In experiments on undoped Hf3N4 (I-43d), the band gap is 1.8 eV (at an unstated temperature, by x-ray absorption and emission). GGA-PBEsol predicts that Li$_\text{Hf}$ in c-Hf$_3$N$_4$ (sublattice concentration 1/12) has a theoretical widest DOS gap near the Fermi level E$_F$ of 1.356 eV and a theoretical ε(lowest unoccupied) − ε(highest occupied) of 0.000 eV.
HSE06+D3(BJ) predicts that neutral V$_\text{S}$ (site 6 of 7) in Hf$_3$TiS$_7$Se (Cm) (36-atom supercell) (remark: doubtful) has a theoretical widest DOS gap near the Fermi level E$_F$ of 1.116 eV.
HSE gives Sr$_2$Zr$_3$O$_8$ (C2/m) a theoretical widest DOS gap near the Fermi level E$_F$ of 5.453 eV and a theoretical ε(lowest unoccupied) − ε(highest occupied) of 5.453 eV.
TASK gives neutral V$_\text{In}$ (site 2 of 4) in In$_4$AlP$_2$As$_3$ (P1) (30-atom supercell) (remark: doubtful: the moment doesn't fit the electron count, so bands are partly filled on this k-mesh) a theoretical widest DOS gap near the Fermi level E$_F$ of 1.033 eV and a theoretical ε(lowest unoccupied) − ε(highest occupied) of 0.000 eV.
HSE predicts that Se$_\text{P}$ (next to 4 Ga) in Ga$_4$Al$_2$P$_3$As$_3$ (P$\bar{4}$m2) (16.7% Se-doped) has a theoretical widest DOS gap near the Fermi level E$_F$ of 1.785 eV and a theoretical ε(lowest unoccupied) − ε(highest occupied) of 0.000 eV.
r2SCAN+D4 predicts that Ag$_\text{Zn}$ (site 1 of 2) in BeZn$_3$O$_4$ (Pmn2$_1$) (sublattice concentration 1/12) has a theoretical widest DOS gap near the Fermi level E$_F$ of 1.583 eV and a theoretical ε(lowest unoccupied) − ε(highest occupied) of 0.195 eV.
HSE predicts that Ga3Al2P3Sb2 (Cm) has a theoretical widest DOS gap near the Fermi level E$_F$ of 0.973 eV and a theoretical ε(lowest unoccupied) − ε(highest occupied) of 0.973 eV.
Measurements on unstrained LiF (rock-salt, Fm-3m) find a band gap of 14.0 eV (approximate). HSE06@PBE predicts that LiF (I4/mmm) (-1.6% biaxial strain in the (001) plane) has a theoretical widest DOS gap near the Fermi level E$_F$ of 11.61 eV and a theoretical ε(lowest unoccupied) − ε(highest occupied) of 11.61 eV.
rev-vdW-DF2 predicts that neutral V$_\text{Se}$ (site 3 of 3) in Cd$_4$Se$_3$Te (Pm) (32-atom supercell) has a theoretical widest DOS gap near the Fermi level E$_F$ of 1.010 eV and a theoretical ε(lowest unoccupied) − ε(highest occupied) of 1.010 eV.
LDA predicts that Sb$_\text{Se}$ (site 1 of 2) in Cd$_5$SSe$_2$Te$_2$ (Cm) (sublattice concentration 1/6) has a theoretical widest DOS gap near the Fermi level E$_F$ of 0.306 eV and a theoretical ε(lowest unoccupied) − ε(highest occupied) of 0.000 eV.
In the lab, undoped CuAlS2 (chalcopyrite, I-42d) shows a band gap of 3.5 eV. HSE predicts that Sb$_\text{S}$ in chalcopyrite CuAlS$_2$ (sublattice concentration 1/16) has a theoretical widest DOS gap near the Fermi level E$_F$ of 1.385 eV, a theoretical ε(lowest unoccupied) − ε(highest occupied) of 0.000 eV, a net spin magnetization integrated over the cell of 1 Bohr magnetons and a highest spin magnetic moment among all atomic sites of 0.381 Bohr magnetons.
HSE gives neutral V$_\text{S}$ (site 2 of 2) in Pb$_4$S$_3$Se (P$\bar{1}$) (32-atom supercell) a theoretical widest DOS gap near the Fermi level E$_F$ of 0.665 eV and a theoretical ε(lowest unoccupied) − ε(highest occupied) of 0.665 eV.
HSE06+D3(BJ) predicts that ZrBr2Cl (Amm2) has a theoretical widest DOS gap near the Fermi level E$_F$ of 1.522 eV and a theoretical ε(lowest unoccupied) − ε(highest occupied) of 0.986 eV.
HSE gives neutral V$_\text{Zn}$ (site 2 of 2) in BeZn$_3$S$_2$Se$_2$ (Cmm2) (32-atom supercell) a theoretical widest DOS gap near the Fermi level E$_F$ of 3.156 eV and a theoretical ε(lowest unoccupied) − ε(highest occupied) of 0.000 eV.
HSE gives neutral Al$_\text{Ga}$ in Sc$_2$GaAl$_2$N$_5$ (R$\bar{3}$m) (40-atom supercell) a theoretical widest DOS gap near the Fermi level E$_F$ of 2.295 eV and a theoretical ε(lowest unoccupied) − ε(highest occupied) of 2.295 eV.
HSE predicts that Sn$_\text{Ca}$ in titanite-type CaGe$_2$O$_5$ (C2/c) (sublattice concentration 1/4) has a theoretical widest DOS gap near the Fermi level E$_F$ of 3.243 eV and a theoretical ε(lowest unoccupied) − ε(highest occupied) of 3.243 eV.
HSE predicts that neutral V$_\text{Ga}$ (site 1 of 4) in Ga$_4$AlAs$_4$Sb (R3m) (30-atom supercell) has a theoretical widest DOS gap near the Fermi level E$_F$ of 0.226 eV and a theoretical ε(lowest unoccupied) − ε(highest occupied) of 0.000 eV.
PBEsol+D3(BJ) predicts that neutral V$_\text{Zn}$ in CdZnIn$_4$O$_8$ (R3m) (56-atom supercell) has a theoretical widest DOS gap near the Fermi level E$_F$ of 0.494 eV and a theoretical ε(lowest unoccupied) − ε(highest occupied) of 0.000 eV.
In experiments on undoped ScNbO4 (monoclinic wolframite-type, P2/c), the band gap is 4.8 eV (powder, UV-vis diffuse reflectance). HSE predicts that Mn$_\text{Nb}$ in monoclinic wolframite ScNbO$_4$ (sublattice concentration 1/4) has a theoretical widest DOS gap near the Fermi level E$_F$ of 2.449 eV, a theoretical ε(lowest unoccupied) − ε(highest occupied) of 0.761 eV, a net spin magnetization integrated over the cell of 2 Bohr magnetons and a highest spin magnetic moment among all atomic sites of 2.440 Bohr magnetons.
r²SCAN predicts that Cd5ZnSe3Te3 (P3m1) has a theoretical widest DOS gap near the Fermi level E$_F$ of 0.718 eV and a theoretical ε(lowest unoccupied) − ε(highest occupied) of 0.718 eV.
ωB97X gives β-BaZrF$_6$ a theoretical widest DOS gap near the Fermi level E$_F$ of 14.34 eV and a theoretical ε(lowest unoccupied) − ε(highest occupied) of 14.34 eV.
Experimentally, MgZn2O3 (alloy, P63mc) has a band gap of 3.99 eV (film, optical transmission). LDA gives a neutral Mg-on-Zn antisite (site 4 of 4) in MgZn2O3 (Amm2) (24-atom cell) a theoretical widest DOS gap near the Fermi level E$_F$ of 1.436 eV and a theoretical ε(lowest unoccupied) − ε(highest occupied) of 1.436 eV.
r2SCAN+rVV10 gives Ge$_2$Sb$_4$SeTe$_7$ (Pm) a theoretical widest DOS gap near the Fermi level E$_F$ of 0.258 eV and a theoretical ε(lowest unoccupied) − ε(highest occupied) of 0.258 eV.
r²SCAN gives Zn6S2Se3Te (Cm) a theoretical widest DOS gap near the Fermi level E$_F$ of 1.630 eV and a theoretical ε(lowest unoccupied) − ε(highest occupied) of 1.630 eV.
HSE gives Hg$_\text{Cu}$ in SrYCuSeTe$_2$ (Cmcm) (sublattice concentration 1/6) a theoretical widest DOS gap near the Fermi level E$_F$ of 0.847 eV and a theoretical ε(lowest unoccupied) − ε(highest occupied) of 0.000 eV.
Experiment gives undoped ZnSnO3 (R-3) a band gap of 3.7 eV (powder, optical absorption). DD-RSH-CAM predicts that Ca$_\text{Zn}$ in ilmenite ZnSnO$_3$ (sublattice concentration 1/8) has a theoretical widest DOS gap near the Fermi level E$_F$ of 4.968 eV and a theoretical ε(lowest unoccupied) − ε(highest occupied) of 4.968 eV.
r2SCANh gives Sr$_2$SnSe$_4$ (Ama2) a theoretical widest DOS gap near the Fermi level E$_F$ of 2.994 eV and a theoretical ε(lowest unoccupied) − ε(highest occupied) of 2.994 eV.
HSE gives Cd$_\text{Mg}$ (site 2 of 2) in Mg$_2$Zn$_5$S$_7$ (R3m) (sublattice concentration 1/6) a theoretical widest DOS gap near the Fermi level E$_F$ of 3.418 eV and a theoretical ε(lowest unoccupied) − ε(highest occupied) of 3.418 eV.
HSE gives a neutral H interstitial in Cu2HgO4 (I41/amd) (28-atom cell) a theoretical widest DOS gap near the Fermi level E$_F$ of 1.859 eV and a theoretical ε(lowest unoccupied) − ε(highest occupied) of 0.000 eV.
As measured, MgZnO2 (alloy, P63mc) has a band gap of 4.5 eV (film). PBE0@PBE predicts that neutral V$_\text{O}$ (site 1 of 6) in MgZnO$_2$ (Cm) (36-atom supercell) has a theoretical widest DOS gap near the Fermi level E$_F$ of 3.298 eV and a theoretical ε(lowest unoccupied) − ε(highest occupied) of 3.298 eV.
HSE predicts that Ta$_2$RuNiSi$_2$ (R3m) has a theoretical widest DOS gap near the Fermi level E$_F$ of 1.269 eV and a theoretical ε(lowest unoccupied) − ε(highest occupied) of 1.269 eV.
r²SCAN predicts that S$_\text{Te}$ (site 2 of 2) in BaAg$_2$Te$_2$ (Pnma) (sublattice concentration 1/16) has a theoretical widest DOS gap near the Fermi level E$_F$ of 1.015 eV and a theoretical ε(lowest unoccupied) − ε(highest occupied) of 1.015 eV.